Calculated properties

According to PET-OMAD-S+D3(BJ) (machine-learned potential), rhombohedral Bi₂Se₃ has a volume of 26.6 Å³/atom. Measurements on it find a volume of 28.38 Å³/atom (diffraction).

At the DFT (LDA) level, Ge₂STe in R3m (under 2 GPa pressure) shows a volume of 21.4 Å³/atom.

At the r2SCAN+D3(BJ)-ATM+SOC level, GaAl4PAs4 in Imm2 (at 3 GPa) shows a volume of 21.4 Å³/atom.

At the PET-OMat-S+D3(BJ) (machine-learned potential) level, ZrS3 in P21/m shows a volume of 20.2 Å³/atom.

At the SevenNet-0 (machine-learned potential) level, Ba₃SrNb₂O₉ in P-3m1 ((10-10) biaxial strain, ε = -4.5%) shows a volume of 15.6 Å³/atom. Experimentally, unstrained Ba3SrNb2O9 (P63/mmc) has a volume of 16.33 Å³/atom (diffraction).

At the DFT-r2SCAN level, In4PAs3 in Amm2 shows a volume of 27.8 Å³/atom.

According to DFT-PBEsol, Ba₃SrH₄N₄ in Imm2 has a volume of 16.9 Å³/atom.

According to DFT (LDA), InGaB₂As₄ in Amm2 has a volume of 18.6 Å³/atom.

At the SevenNet-0 (machine-learned potential) level, Lu₃GaN in Pm-3m shows a volume of 19.6 Å³/atom.

According to DFT-HSE06, CuAl2-type Fe₂B has a volume of 9.5 Å³/atom. Measurements on it find a volume of 9.24 Å³/atom (diffraction).

At the r2SCAN+D3(BJ) level, BaSrHf₃O₈ in Cm shows a volume of 15.6 Å³/atom.

At the DFT-r2SCAN level, LuTiNO2 in I212121 shows a volume of 11.2 Å³/atom.

At the DFT-r2SCAN level, CaMg₅N₂Bi₂ in I4/mmm shows a volume of 18.0 Å³/atom.

According to DFT-r2SCAN, Y₂Rh₆BC in Fm-3m has a volume of 14.4 Å³/atom.

At the r2SCAN-L level, K₂PtF₄Cl₂ in I4/mmm shows a volume of 18.8 Å³/atom.

At the r2SCAN+rVV10 level, GeIBr₂ in C2/m (under 6 GPa pressure) shows a volume of 28.2 Å³/atom.